Simulation summary

According to HSE06@PBE, low cristobalite (SiO2) has a calculated direct band gap of 7.408 eV. In the lab, SiO2 (P42/mnm) shows an optical gap of 8.75 eV (single crystal, 290 K, optical absorption threshold).